We ran HSE06 on the (100) face of YFe2Ge2 [I4/mmm] (7.9 Å thick film) and found that its computed energy gap is 0.00 eV. In the lab, bulk YFe2Ge2 (I4/mmm) shows a band gap of 0 eV (a metal, no gap). We ran HSE06 on HfGaAl [P4/nmm] and found that its computed energy gap is 0.00 eV.